First-principles data

wurtzite AlN (space group P6_3mc), (0001) biaxial strain, ε = +0.75% by r2SCAN+D3(BJ) (remark: without LO-TO splitting) => highest zone-center phonon 741 cm⁻¹; vs lab value: AlN (F-43m): highest zone-centre phonon = 646 cm⁻¹ (film, infrared spectroscopic ellipsometry)
WC (space group P63mc) by r²SCAN => density of states within about 0.2 eV of the Fermi level 0.392 states/eV per atom
ordered CuIn0.5Al0.5Te2 (space group I-4), -1.2% strain applied along the [110] axis by PET-OMAD-S (machine-learned potential) => volume 28 Å³ per atom
Sr2CaO3 (space group P-3m1), +2.4% biaxial strain in the (0001) plane by GGA-PBE => static dielectric constant 23
CsCl-type ZnTi by PET-MAD-S 1.6 (machine-learned potential) => volume 15 Å³ per atom
Al2GaSb3 (space group Imm2), +2% strain applied along the [010] axis by GGA-PBE => volume 30 Å³ per atom
SiGe (space group P3m1), at 1 GPa by GFN1-xTB (tight binding) => volume 23 Å³ per atom
β-Sn3N4 by mBJ => electron effective mass 0.15 electron masses
Ca6PAsCl6 (space group P4/mmm) by GGA-PBEsol => electron effective mass 0.42 electron masses
YCoPb5 (space group P4/mmm) by PET-OMat-S (machine-learned potential) => elastic constant C44 2.96 GPa, Poisson's ratio (Hill average) 0.425
NiCuGe2O6 (space group C2/c) by PBE+U => lattice constant a 10.69 Å, lattice constant b 9.140 Å, lattice constant c 5.542 Å, β of the conventional cell 114.3 °
NiO (space group R-3m) by GGA-PBE => bulk modulus 195 GPa; vs lab value: bulk modulus = 203 GPa (powder, synchrotron x-ray diffraction to 8 GPa)
ZnCuBe4 (space group F-43m) by PET-OMat-S (machine-learned potential) => formation energy -0.1 eV per atom
AlZnLuC2 (space group P-4m2) by optB88-vdW (remark: doubtful: it includes the strain energy of another functional's geometry) => formation energy 0.0 eV per atom
ordered Ge0.4Si0.6 (space group R3m), (0001) biaxial strain, ε = -1.2% by GGA-PBE => volume 21 Å³ per atom
PdPtFe6 (space group P4/mmm) by PET-OMat-S (machine-learned potential) => elastic constant C44 69.83 GPa